Simulation summary

- Sm₄Fe₃GeO₁₂ in No. 1: HSE06 hybrid DFT (remark: 4f levels left out) calculated smallest direct gap 1.91 eV
- α-TeO₂: HSE06 hybrid DFT calculated smallest direct gap 4.25 eV; vs observed: smallest direct gap = 3.79 eV (alpha-TeO2 (paratellurite), powder, diffuse reflectance spectroscopy)
- CaMg₄ZnP₄ in No. 156: HSE06 hybrid DFT calculated smallest direct gap 2.39 eV
- Ba₂Lu₂O₅ in No. 51: HSE06 hybrid DFT calculated smallest direct gap 3.60 eV, volumetric mass density 7.51 g/cm³, energy relative to competing phases 70 meV/atom
- RhI₂Cl in No. 15: HSE06 hybrid DFT calculated smallest direct gap 2.18 eV
- SO₃I₂Cl in No. 2: HSE06+D3 calculated smallest direct gap 1.47 eV, volumetric mass density 3.81 g/cm³, energy relative to competing phases 47 meV/atom
- NaAu₃Se₂ in No. 164: HSE06 hybrid DFT calculated smallest direct gap 1.97 eV, volumetric mass density 7.58 g/cm³
- RbTmO2 in R-3m: HSE06 hybrid DFT (remark: 4f levels left out) calculated smallest direct gap 5.36 eV
- CsNaS₃ in No. 36: r2SCAN+rVV10 calculated smallest direct gap 1.65 eV
- half-Heusler TaIrSn: HSE06 hybrid DFT calculated smallest direct gap 2.34 eV; vs observed: smallest direct gap = 2.4 eV (powder, diffuse reflectance)
- CaSb₂O₄ in No. 139: HSE06 hybrid DFT calculated smallest direct gap 2.16 eV
- KReN₂ in No. 194: HSE06 hybrid DFT calculated smallest direct gap 2.34 eV
- Tl2HgHfSe4 in I-42m: HSE06 hybrid DFT calculated smallest direct gap 1.89 eV
- ReOCl3 in P2/m: r2SCAN meta-GGA calculated smallest direct gap 0.57 eV
- YBS₃ in No. 14: HSE06 hybrid DFT calculated smallest direct gap 2.99 eV
- MgV₂Cl₆ in No. 146: r2SCAN+U calculated smallest direct gap 2.85 eV
- Zn2PN3 in Cmc21: HSE06 hybrid DFT calculated smallest direct gap 4.97 eV
- LiAgCoF6 in Pc: r2SCAN meta-GGA calculated smallest direct gap 0.75 eV
- cubic antiperovskite Sr₃SiO, no spin: r2SCAN meta-GGA calculated smallest direct gap 0.08 eV; vs observed: Sr3SiO (Pnma): optical gap = 0.84 eV (from a Tauc plot for a direct gap, at room temperature, by diffuse reflectance, on a pressed powder)
- Na₄FeAu₃O₈ in No. 12: r2SCAN+U calculated smallest direct gap 1.83 eV
- monoclinic Li₂ZrO₃ in No. 15: r2SCANh calculated smallest direct gap 5.39 eV, volumetric mass density 4.22 g/cm³, energy relative to competing phases -16 meV/atom; vs observed: smallest direct gap = 5.5 eV (powder, UV-vis diffuse reflectance), density = 4.15 g/cm³
- Rb₂TlNbSe₄ in No. 121: HSE06 hybrid DFT calculated smallest direct gap 2.75 eV, calculated energy gap including spin-orbit interaction 2.46 eV
- BaAgSe₂ in No. 12: HSEsol calculated smallest direct gap 1.53 eV, volumetric mass density 6.03 g/cm³, energy relative to competing phases 69 meV/atom
- KSrTaO₄ in No. 63: HSE06 hybrid DFT calculated smallest direct gap 4.29 eV, volumetric mass density 6.06 g/cm³, energy relative to competing phases 37 meV/atom